Within DFT (r2SCAN), Cu<sub>3</sub>RhF<sub>9</sub> (#9) is found to have a bulk modulus of 40 GPa.
Within DFT (r2SCAN), FeCo<sub>2</sub> (#139) is found to have a bulk modulus of 200 GPa.
Y<sub>2</sub>Ir<sub>4</sub>Ga<sub>3</sub>Ge (#115) was studied in DFT (r2SCAN), where its bulk modulus equals 159 GPa.
Within DFT (r2SCAN), ordered Sr<sub>0.5</sub>Ca<sub>0.5</sub>RhSi (#99) is found to have a bulk modulus of 43 GPa.
Ta<sub>12</sub>O<sub>29</sub> (#12) was studied in DFT (r2SCAN), where its bulk modulus equals 196 GPa.
Y<sub>6</sub>IrAg<sub>5</sub> (#65) was studied in DFT (r2SCAN), where its bulk modulus equals 79 GPa.
Within DFT (r2SCAN), TaNiPt<sub>2</sub> (#59) is found to have a bulk modulus of 271 GPa.
Within DFT (r2SCAN), CaV<sub>2</sub>Ir<sub>2</sub> (#139) is found to have a bulk modulus of 147 GPa.
La<sub>2</sub>Mg<sub>4</sub>NiAu (#38) was studied in DFT (r2SCAN), where its bulk modulus equals 54 GPa.
Within DFT (r2SCAN), Sr<sub>2</sub>Cu<sub>2</sub>Si (#15) is found to have a bulk modulus of 44 GPa.
La<sub>6</sub>Al<sub>2</sub>N (#225) was studied in DFT (r2SCAN), where its bulk modulus equals 42 GPa.
Within DFT (r2SCAN), HfZrRh (#63) is found to have a bulk modulus of 148 GPa.
Within DFT (r2SCAN), Sr<sub>5</sub>ZnIn<sub>2</sub> (#55) is found to have a bulk modulus of 23 GPa.
Ca3AgGa3 (C2/m) was studied in DFT (r2SCAN), where its bulk modulus equals 47 GPa.
Within DFT (r2SCAN), CdPtRh<sub>2</sub>O<sub>6</sub> (#65) is found to have a bulk modulus of 213 GPa.
Mo<sub>3</sub>FePtN (#198) was studied in DFT (r2SCAN), where its bulk modulus equals 279 GPa.
Within DFT (r2SCAN), Ti<sub>6</sub>AuAl<sub>5</sub> (#10) is found to have a bulk modulus of 122 GPa.
Within DFT (r2SCAN), Sr<sub>2</sub>FeScAsO<sub>3</sub> (#129) is found to have a bulk modulus of 91 GPa.
Bi<sub>2</sub>SnTe<sub>4</sub> (#166) was studied in r2SCAN+rVV10, where its bulk modulus equals 32 GPa. When it is measured, the bulk modulus is 35 GPa (synchrotron powder XRD in a diamond anvil cell).
Within DFT (r2SCAN), Sr<sub>2</sub>Zn<sub>7</sub>In (#115) is found to have a bulk modulus of 55 GPa.
Y<sub>5</sub>Te<sub>5</sub>S<sub>2</sub> (#12) was studied in r2SCAN+rVV10, where its bulk modulus equals 63 GPa.
Within r2SCAN+rVV10, BaCuSe<sub>2</sub> (#129) is found to have a bulk modulus of 53 GPa.
Ca<sub>2</sub>Rh<sub>4</sub>ZnSn<sub>3</sub> (#115) was studied in DFT (r2SCAN), where its bulk modulus equals 106 GPa.
Y<sub>3</sub>GeN (#63) was studied in DFT (r2SCAN), where its bulk modulus equals 94 GPa.
Within r2SCAN+rVV10, β-silicon(IV) bromide is found to have a bulk modulus of 8 GPa.
Within DFT (r2SCAN), YbPdAl (#62) is found to have a bulk modulus of 88 GPa.
Within r2SCAN+rVV10, C<sub>6</sub>H<sub>10</sub>N<sub>4</sub>O<sub>4</sub> (#2) is found to have a bulk modulus of 18 GPa.
InAsO4·H2O (P-1) was studied in DFT (r2SCAN), where its bulk modulus equals 52 GPa.
Within DFT (r2SCAN), Zr<sub>4</sub>AgZn<sub>3</sub> (#123) is found to have a bulk modulus of 113 GPa.
LaAu<sub>2</sub>GaAl<sub>4</sub> (#129) was studied in DFT (r2SCAN), where its bulk modulus equals 102 GPa.
SmNi9In2 (P4/mbm, no. 127) was studied in DFT (r2SCAN), where its bulk modulus equals 154 GPa.
AgZnPS<sub>4</sub> (#82) was studied in DFT (r2SCAN), where its bulk modulus equals 41 GPa.